Calculated properties

According to GW (G0W0 from HSE06), AuBiS2 (R-3m) (-1.5% biaxial strain in the (0001) plane) has a calculated minimum vertical band gap of 2.431 eV.

As measured, LaSF (P4/nmm) has an optical gap of 2.8 eV (at an unstated temperature). At the GW (G0W0 from r2SCAN) level, rhombohedral lanthanum fluoride sulfide (R-3m) shows a calculated minimum vertical band gap of 4.551 eV.

According to evGW0@r2SCAN, chalcopyrite ZnSnN2 (I-42d) (at 2.5 GPa) has a calculated minimum vertical band gap of 1.034 eV.

At the vdW-DF-cx level, cubic LiVOsPb (F-43m) shows a calculated minimum vertical band gap of 0.739 eV.

Experiment gives Al0.75Ga0.25N (alloy, wurtzite, P63mc) a band gap of 5.25 eV (film, 300 K, deep-UV photoluminescence). At the r²SCAN level, rhombohedral GaAl₃N₄ (R-3m) (-2% biaxial strain in the (0001) plane) shows a calculated minimum vertical band gap of 4.852 eV.

According to HSE12s, trigonal Zn₂Al₂Se₅ (P-3m1) has a calculated minimum vertical band gap of 1.566 eV.

At the r2SCAN+SOC level, orthorhombic Ca₂GeSe₄ (Ama2) (on the lattice of Sr2GeSe4) shows a calculated minimum vertical band gap of 2.007 eV.

According to r2SCAN+D4, triclinic MgIn₂Se₂Te₂ (P1) has a calculated minimum vertical band gap of 1.589 eV.

According to DD-PBE0, rhombohedral Na₂LaO₆I (R-3) (+2% biaxial strain in the (11-20) plane, other dimensions held) has a calculated minimum vertical band gap of 5.688 eV.

At the DD-r2SCANH level, rhombohedral InWN₃ (R3c) (on the lattice of YWN3) shows a calculated minimum vertical band gap of 2.659 eV.

According to revPBE0, rhombohedral RbIrSe₂ (R3m) (on the lattice of KIrSe2) has a calculated minimum vertical band gap of 2.872 eV.

At the DD-RSH-CAM+SOC level, monoclinic Li₆YLuAs₄ (C2/m) shows a calculated minimum vertical band gap of 0.571 eV.

At the HSE06 level, monoclinic Hg₃STe₂ (C2) shows a calculated minimum vertical band gap of 1.580 eV.

At the PBEsol level, trigonal GaAl₂PAs₂ (P3m1) shows a calculated minimum vertical band gap of 1.325 eV.

According to HSE06, Hf3PtS7Te (R3m) has a calculated minimum vertical band gap of 1.365 eV and a directional harmonic mean hole mass ⟨1/mh*⟩⁻¹ of 0.950 m0.

At the LDA level, tetragonal Li₄NI (P4/nmm) shows a calculated minimum vertical band gap of 0.396 eV.